Computed values

Within SevenNet-l3i5 (machine-learned potential), Ga2Zn2YNa in P-3m1, no. 164 (remark: without LO-TO splitting) is found to have a highest zone-center phonon of 189 cm⁻¹.
Ag3SF2 in Immm, no. 71 was studied in r²SCAN, where its density of states within about 0.2 eV of the Fermi level equals 0.296 states/eV per atom.
Within HSE06, AgBC4N4 in P-43m (+1.6% uniaxial strain along [001]) is found to have a density of 1.911 g/cm³, a mean distance to the nearest neighbour of 1.307 Å, a shortest distance from C to its first shell of neighbours of 1.151 Å, a longest distance from C to its first shell of neighbours of 1.151 Å and a mean transverse strain of -0.755 %. In experiments on unstrained AgBC4N4 (cubic, P-43m), the density is 1.964 g/cm³ (X-ray density).
C10H7I2NO3S in P-1 was studied in DD-RSH-CAM, where its calculated smallest direct gap equals 5.022 eV.
W3VS6Se2 in P3m1 (at 4 GPa) was studied in rVV10, where its magnetic moment equals 0.07 μB per atom.
Within PET-OMAD-S (machine-learned potential), NbTaSnTe6 in Cm, no. 8 (remark: doubtful: it includes the strain energy of another functional's geometry) is found to have a formation energy of -0.30 eV per atom.
α-nitrogen (N) (at 4 GPa) was studied in HSE06+D3, where its calculated smallest direct gap equals 8.957 eV. Experiment gives N2 (Pa-3) an optical gap of 8.5 eV (film, 6 K, VUV absorption).
Ni5Co2Mn5 in C2/m, no. 12 was studied in GGA-PBEsol (remark: doubtful), where its magnetic moment equals 1.01 μB per atom.
Within HSE06, GaFe6Ge2 in P-62m, no. 189 is found to have a calculated band gap of 0.00 eV.
Cu2Sr2SiGe5 in Amm2, no. 38 was studied in MACE-MPA-0 (machine-learned potential), where its formation energy equals -0.32 eV per atom.
AgLi2F3 in P-3m1, no. 164 (at 6 GPa) was studied in r²SCAN, where its median energy of the optical transitions equals 10.01 eV.
Within PET-OMAD-S (machine-learned potential), TlSc2RbSe4 in P-6m2, no. 187 is found to have an elastic constant C44 of 25.97 GPa, a Poisson's ratio (Hill average) of 0.265, a longitudinal speed of sound in a polycrystal of 3.709 km/s, a transverse speed of sound in a polycrystal of 2.097 km/s and an elastic Debye temperature of 235.2 K.